[PBEsol] Ba2La4S5O3 in Cm: calculated band gap = 2.27 eV
[r2SCAN0] K₄Cu₄SeS₃ in Imm2, orthorhombic (remark: doubtful: it includes the strain energy of another functional's geometry): energy of mixing from KCuSe and KCuS in the P63/mmc structure = 3.926 meV/atom
[r2SCAN] Ta₂NiIrPt₂Zn₂ in C222, orthorhombic: longest distance from Pt to its first shell of neighbours = 2.815 Å
[DD-r2SCANH] PbZrO3 in Ima2: calculated band gap = 3.77 eV
[HSE06+D3(BJ)] beryllium zinc sulfide (BeZnS₂) in P-4m2, tetragonal, at 6 GPa: calculated band gap = 3.91 eV
[PBEsol] TiSi₂C₃ in P3m1, trigonal, at 5 GPa: calculated band gap = 0.94 eV
[PBEsol] rhombohedral BaTiO₃ in R3m, rhombohedral, +2.4% biaxial strain in the (0001) plane: volume = 13.2 Å³ per atom [observed: unstrained BaTiO3 (R3m): volume = 12.84 Å³/atom (diffraction)]
[HSE06] In₂Al₃N₂Sb₃ in R3m, rhombohedral: calculated band gap = 0.00 eV
[PET-OMat-S (machine-learned potential)] HfZrCSb in P-6m2, hexagonal: formation energy = -0.81 eV per atom
[AM05] Sn₃Si₄C₃ in R3m, rhombohedral (remark: doubtful: it includes the strain energy of another functional's geometry): formation energy = 0.61 eV per atom
[B3LYP+SOC] Mg₇S₅SeTe in R3m, rhombohedral: calculated smallest direct gap = 1.935 eV
[PBE0] Ba₂CdTe₂F₂ in P-4m2, tetragonal: volume = 28.6 Å³ per atom
[r2SCAN+SOC] Co₃GeAl₂ in P4/mmm, tetragonal: net magnetic moment = 0.27 μB per atom
[SOGGA] NbNiGe in I4/mmm: formation energy = -0.57 eV per atom
[PET-OMAD-S (machine-learned potential)] NbTi3 in I4/mmm (remark: doubtful: it relaxed to a cell whose proportions differ from the given one's by over 8%): formation energy = 0.07 eV per atom
[HSE06] sodium silver indium sulfide (NaAgIn₂S₄) in I-4, tetragonal: calculated smallest direct gap = 2.241 eV